Computed values

Compound, Symmetry, Theory, Result, experiment
La5Ga3, P4/ncc, r²SCAN, magnetisation 0.051 T; spin polarisation at Fermi level -17 %, -
Pu3Pb, Pm-3m, r²SCAN, magnetisation 1.89 T; spin polarisation at Fermi level 83 %, -
Cs2TlMo3F12, C2/m, r²SCAN+U, magnetisation 0.10 T, -
CoVI6, C2/m, r²SCAN+U+rVV10, magnetisation 0.17 T; spin polarisation at Fermi level 64 %, -
Ti5NbGa4, P4/mmm, r²SCAN, magnetisation 0.069 T; spin polarisation at Fermi level 7 %, -
MnCo4Ni4, I4/mmm, r²SCAN, magnetisation 1.61 T; spin polarisation at Fermi level -67 %, -
Na3AlCr2Se6, C2/m, r²SCAN, magnetisation 0.28 T, -
ZnCr2Se4, Fd-3m, r²SCAN, magnetisation 0.48 T, "saturation moment per atom = 0.82 μB (spinel, in a saturating field, 5 K, magnetometry)"
Y5Zn2In, I4/mcm, r²SCAN, magnetisation 0.052 T; spin polarisation at Fermi level -4 %, -
ZrNi2Ga2, P4/nmm, r²SCAN, magnetisation 0.027 T; spin polarisation at Fermi level 16 %, -
HfNi12Zn2Ga, P4/mmm, r²SCAN, magnetisation 0.25 T; spin polarisation at Fermi level -65 %, -
Cs3MoF8, I-42m, r²SCAN+U, magnetisation 0.051 T, -
Tl6RuO6, R-3, r²SCAN, magnetisation 0.099 T; spin polarisation at Fermi level 100 %, -
La2CeP3, P-3m1, r²SCAN+rVV10, magnetisation 0.058 T; spin polarisation at Fermi level 81 %, -
K3Li2CuF9, P-3m1, r²SCAN, magnetisation 0.063 T; spin polarisation at Fermi level 100 %, -
Y2MnPdO6, P21/c, r²SCAN+U, magnetisation 0.51 T, -